Calculated properties

With SCAN+rVV10, we obtain for barium hafnium sulfide in R-3c, no. 167 an energy of formation of -2.18 eV/atom.

Experiment gives Zn2VN3 (alloy, P63mc) a band gap of 2.15 eV (film, optical transmittance edge). Calculations on Zn2VN3 in Cmc21, no. 36 with hybrid DFT (HSE06) yield a calculated band gap of 2.35 eV.

In experiments on BAs (F-43m), the band gap is 1.82 eV (cubic (zinc blende), single crystal, 300 K, UV-visible absorption). Calculations on cubic boron arsenide with DD-r2SCANH yield a calculated band gap of 1.87 eV.

Calculations on Cu2CdSiSTe2Se in Cm, no. 8 with DD-RSH-CAM yield a calculated band gap of 1.39 eV.

Calculations on GeSi5 in Imm2, no. 44 (pressurized to 2 GPa) with PET-OMAD-S (machine-learned potential) yield a mean lattice thermal conductivity at 300 K of 45.84 W/(m K) and a mean lattice thermal conductivity at 300 K with a single isotope of each element of 49.50 W/(m K).

Calculations on PdTeO3 in P21/m, no. 11 (+0.5% biaxial strain parallel to (001)) with r2SCAN+rVV10 yield an energy relative to the unstrained cell of 0.110 meV/atom and a mean in-plane stress, positive in tension of 0.238 GPa.

In experiments on SnS (Pnma), the hole mobility is 90 cm²/(V s) (single crystal, 1e+18 carriers per cm³, 300 K, p-type). With PBEsol on HSE06 bands + SOC, we obtain for α-tin monosulfide in Pnma, no. 62 (-1.5% biaxial strain parallel to (001)) (remark: doubtful) a hole mobility at 300 K (mean over directions) of 26.84 cm²/(V s) and a hole mobility at 300 K (normal to the strained plane) of 37.14 cm²/(V s).

With DFT (PBEsol), we obtain for ScAl4P3Se3 in Pmm2, no. 25 a lowest optical phonon at the zone centre (negative if imaginary) of 39.10 cm⁻¹.

With MACE-MPA-0 (machine-learned potential), we obtain for In3GaP3Sb in Cm, no. 8 a lowest optical phonon at the zone centre (negative if imaginary) of 45.71 cm⁻¹.

Calculations on Ag2ZnSiSSe3 in Cm, no. 8 (-1.6% biaxial strain parallel to (100)) with hybrid DFT (HSE06) yield a lattice constant a of 7.775 Å, a lattice constant b of 7.735 Å, a lattice constant c of 7.166 Å, a density of 5.193 g/cm³, a mean distance to the nearest neighbour of 2.323 Å and a shortest distance from Se to its first shell of neighbours of 2.278 Å.

Calculations on NaAg2GaCl6 in R3, no. 146 with DFT (PBEsol) yield a mean electron mass of 0.37 m_e.

Calculations on Zr2AgAl in I4/mmm with PET-MAD-S 1.6 (machine-learned potential) (remark: without LO-TO splitting) yield a top optical phonon of 303 cm-1.